Simulation summary

HSE06 gives Co at the Hf position in cotunnite hafnium oxide (x_Co = 12.5%) (remark: doubtful: the cell isn't fully relaxed) a calculated largest eigenvalue gap in the neighborhood of the Fermi level of 1.329 eV, a calculated HOMO-LUMO energy gap ΔE_HL of 0.876 eV, a net magnetic moment of the simulation cell (spin only) of 3 Bohr magnetons and a highest spin magnetic moment among all atomic sites of 2.956 Bohr magnetons. As measured, HfO2 (phase not stated) has a band gap of 6.0 eV (gate dielectric).

PBEsol gives CuZr2Sb3 (space group P-4m2) a length of lattice vector a of 3.878 Å and a lattice parameter c of 8.552 Å. In the lab, it shows a = 3.94 Å (powder X-ray diffraction).

PET-OMat-S (machine-learned potential) predicts that Mg at the Sn position in PtCuZn3Sn2 (space group P63/mmc) (sublattice concentration 1/12) has a substitutional energy of -0.43 eV.

HISS predicts that the neutral S vacancy (site 3 of 6) in MoReS3Se (space group Cm) (24-atom supercell) has an average DOS within approximately ±0.4 eV of the Fermi level of 0.261 states/eV per atom.

r2SCAN gives Pb substituting for Al (site 4 of 7) in WAl4 (space group Cm) (1 in 24) a length of lattice vector a of 5.264 Å, a lattice parameter b of 17.88 Å, a lattice parameter c of 5.249 Å, an avg. dopant–NN distance (10 neighbors) of 2.917 Å and an atomic volume change ΔΩ/Ω_0 of 2.370 %.

r²SCAN+SOC gives the (11-20) surface of SrLaCu2Sb2 (space group P-3m1) (8.8 Å film) an average DOS within approximately ±0.2 eV of the Fermi level of 0.303 states/eV per atom.

r²SCAN+rVV10 gives N at the O position (site 4 of 8) in HfTiGe2O8 (space group Cm) (sublattice concentration 1/24) a net magnetic moment of the simulation cell (spin only) of 1 Bohr magnetons and a highest spin magnetic moment among all atomic sites of 0.691 Bohr magnetons.

optB88-vdW gives Sc2Pd8Zn2In3Ga (space group Immm) (remark: doubtful: it includes the strain energy of another functional's geometry) an alloy formation enthalpy from the Immm parent compounds ScPd4ZnGa2 and ScPd4ZnIn2 of 5.130 meV atom⁻¹.